Simulation summary

Formula & Symmetry & Case & Method & Remark & Result & observed \\
\hline
ZnMn & Pm-3m & - & GGA-PBEsol & - & D(E) averaged from about 0.4 eV below to about 0.4 eV above EF 0.612 states/eV per atom; spin polarisation near the Fermi level -40.65 %; largest single-site spin moment (m_max) 2.765 μ_B & Mn0.50Zn0.50 (alloy, β1, CsCl type, Pm-3m): ordered moment 3.4 μB (for Mn, canted, total Mn moment, neutron diffraction) \\
IrTiHf2Si4 & Pm & Zr_{Hf} (site 1 of 2), x_Zr = 25% & vdW-DF2 & - & D(E) averaged from about 0.4 eV below to about 0.4 eV above EF 0.483 states/eV per atom & - \\
CuTi & P-6m2 & - & GGA-PBE & - & D(E) averaged from about 0.4 eV below to about 0.4 eV above EF 1.079 states/eV per atom & - \\
ThCr2Si2-type BaRu2As2 & I4/mmm & Ge substituting for As, 1 in 10 & r2SCAN meta-GGA & - & D(E) averaged from about 0.4 eV below to about 0.4 eV above EF 0.386 states/eV per atom & - \\
TiMoC & I-4m2 & N substituting for C (next to 2 Mo and 4 Ti), 10% N & r2SCAN meta-GGA & - & D(E) averaged from about 0.4 eV below to about 0.4 eV above EF 0.602 states/eV per atom & - \\
Pd4SeO3 & I-42m & - & DFT-LDA & - & D(E) averaged from about 0.4 eV below to about 0.4 eV above EF 0.338 states/eV per atom; ΔE_mix vs. P42/mmc PdO and P42/mmc PdSe 147.6 meV per atom & - \\
In2Pt8As & P4/mmm & Sn_{In}, substituted fraction x = 1/8 & r2SCAN meta-GGA & - & D(E) averaged from about 0.4 eV below to about 0.4 eV above EF 0.413 states/eV per atom & - \\
Sn4P3 & R-3m & As_{P} (site 1 of 2), substituted fraction x = 1/12 & SCAN & doubtful & D(E) averaged from about 0.4 eV below to about 0.4 eV above EF 0.293 states/eV per atom & - \\
VZr6Te2 & P-62m & - & r2SCAN+rVV10 & - & D(E) averaged from about 0.4 eV below to about 0.4 eV above EF 0.815 states/eV per atom & - \\
Ga4N3P & P3m1 & Zn_{Ga} (site 2 of 4), substituted fraction x = 1/16 & DFT-LDA & - & D(E) averaged from about 0.4 eV below to about 0.4 eV above EF 0.053 states/eV per atom & - \\
rutile MnO2 & - & - & GGA-PBEsol & - & D(E) averaged from about 0.4 eV below to about 0.4 eV above EF 0.278 states/eV per atom; largest single-site spin moment (m_max) 2.425 μ_B & ordered moment 2.34 μB (for Mn) \\
Mn2Mg2N & Cmmm & Cd_{Mn} (12-fold site), substituted fraction x = 1/12 & GGA-PBE & - & D(E) averaged from about 0.4 eV below to about 0.4 eV above EF 0.617 states/eV per atom; spin polarisation near the Fermi level -6.44 %; cell spin magnetic moment 3.637 μ_B; largest single-site spin moment (m_max) 3.743 μ_B & - \\
InAlMg2 & P2/m & Sn_{Al}, substituted fraction x = 1/8 & DFT-LDA & - & D(E) averaged from about 0.4 eV below to about 0.4 eV above EF 0.415 states/eV per atom & - \\
ε-W2C & - & Ti_{W}, x_Ti = 5.56% & SCAN & - & D(E) averaged from about 0.4 eV below to about 0.4 eV above EF 0.482 states/eV per atom & - \\
Al11W2Ti3 & P4mm & Sn_{Al} (site 1 of 7), x_Sn = 9.09% & GGA-PBEsol & - & D(E) averaged from about 0.4 eV below to about 0.4 eV above EF 0.471 states/eV per atom & - \\
rock-salt TaC & Fm-3m & - & LAK & - & D(E) averaged from about 0.4 eV below to about 0.4 eV above EF 0.285 states/eV per atom & - \\
PtHfSi2 & Pmc2_1 & -1.2% biaxial strain in the (010) plane, indexed on the ordered cell & DFT-LDA & doubtful: the average over energy may be far from the value at the Fermi level itself, and can even change the other way & D(E) averaged from about 0.4 eV below to about 0.4 eV above EF 0.463 states/eV per atom & - \\
In6Au4Rb & P-6m2 & - & r2SCAN+D3(BJ) & - & D(E) averaged from about 0.4 eV below to about 0.4 eV above EF 0.324 states/eV per atom & - \\
HfMoC & P31m & - & GGA-PBE & - & D(E) averaged from about 0.4 eV below to about 0.4 eV above EF 0.520 states/eV per atom & - \\
MoNbGe4 & Pmc2_1 & Nb_{i}⁰, 24 atoms per supercell & GGA-PBE & - & D(E) averaged from about 0.4 eV below to about 0.4 eV above EF 0.277 states/eV per atom & - \\
orthorhombic PtSi & Pnma & In_{Si}, x_In = 25% & optB88-vdW & - & D(E) averaged from about 0.4 eV below to about 0.4 eV above EF 0.228 states/eV per atom & - \\
bcc Fe & - & Zn_{Fe}, x_Zn = 12.5% & TPSS & - & D(E) averaged from about 0.4 eV below to about 0.4 eV above EF 0.726 states/eV per atom; spin polarisation near the Fermi level 9.32 %; cell spin magnetic moment 16.17 μ_B; largest single-site spin moment (m_max) 2.334 μ_B & - \\
hcp Cu & - & N_{i}⁰, 36-atom supercell at +2% (0001) epitaxial strain & r2SCAN meta-GGA & - & D(E) averaged from about 0.4 eV below to about 0.4 eV above EF 0.273 states/eV per atom & - \\
Sn2SiGe3 & P3m1 & Vac_{Sn}⁰ (site 2 of 2), 24 atoms per supercell & rev-vdW-DF2 & - & D(E) averaged from about 0.4 eV below to about 0.4 eV above EF 0.284 states/eV per atom & - \\
Pt2NiAgAl4 & Amm2 & - & GGA-PBEsol & - & D(E) averaged from about 0.4 eV below to about 0.4 eV above EF 0.296 states/eV per atom & - \\
ZrHfCN & P4/mmm & Vac_{Zr}⁰, 32 atoms per supercell & GGA-PBE & - & D(E) averaged from about 0.4 eV below to about 0.4 eV above EF 0.230 states/eV per atom & - \\
NbHf3C4 & R-3m & - & r2SCAN meta-GGA & - & D(E) averaged from about 0.4 eV below to about 0.4 eV above EF 0.210 states/eV per atom & - \\
Zr2HfN3 & Cm & - & r2SCAN meta-GGA & - & D(E) averaged from about 0.4 eV below to about 0.4 eV above EF 0.245 states/eV per atom & - \\
MoVS4 & P-3m1 & - & r2SCAN+D3(BJ)-ATM & - & D(E) averaged from about 0.4 eV below to about 0.4 eV above EF 0.146 states/eV per atom; spin polarisation near the Fermi level -33.42 %; largest single-site spin moment (m_max) 0.838 μ_B & - \\
Si3CGe2 & P3m1 & Sb substituting for Si (next to 1 C), 1 in 12 & DFT-LDA & - & D(E) averaged from about 0.4 eV below to about 0.4 eV above EF 0.172 states/eV per atom & - \\
rock-salt YSe & Fm-3m & P_{Se}, x_P = 25% & rSCAN & doubtful & D(E) averaged from about 0.4 eV below to about 0.4 eV above EF 0.411 states/eV per atom & - \\
NiBe & P4/mmm & H_{i}⁰, 32-atom supercell at -0.8% (001) epitaxial strain & GGA-PBEsol & - & D(E) averaged from about 0.4 eV below to about 0.4 eV above EF 0.388 states/eV per atom & - \\